DFT results

Task: estimate the PBEsol result for La2NiTiO6 (lanthanum nickel titanium oxide) (P4/mmm, no. 123) (remark: doubtful).
Answer: largest spin moment on one atom 0.485 μB
As measured, La2NiTiO6 (P21/c) has an ordered moment of 2.05 μB (for Ni, 1.5 K, neutron powder diffraction).

Task: estimate the BLYP result for NiMn2SnO6 (nickel manganese tin oxide) (R3, no. 146) (remark: not the ground state).
Answer: largest spin moment on one atom 4.176 μB

Task: estimate the LAK result for ordered NaMnAs0.5Sb0.5 (P4mm, no. 99) (-2.25% biaxial strain in the (001) plane).
Answer: largest spin moment on one atom 3.901 μB

Task: estimate the r2SCAN+rVV10 result for MoS2Se2V (P-6m2, no. 187).
Answer: largest spin moment on one atom 1.077 μB

Q: What does LDA give for BrINi (R3m, no. 160)?
A: The largest spin moment on one atom is 1.186 μB.

Q: What does PBE+U give for LiFeZrO4 (lithium iron zirconium oxide) (Imma, no. 74)?
A: The largest spin moment on one atom is 4.270 μB.

Q: What does r2SCAN give for FeNi6O8 (iron nickel oxide) (R-3m, no. 166)?
A: The largest spin moment on one atom is 3.620 μB.

Q: What does PBEsol give for triclinic NiO6V2?
A: The largest spin moment on one atom is 1.377 μB.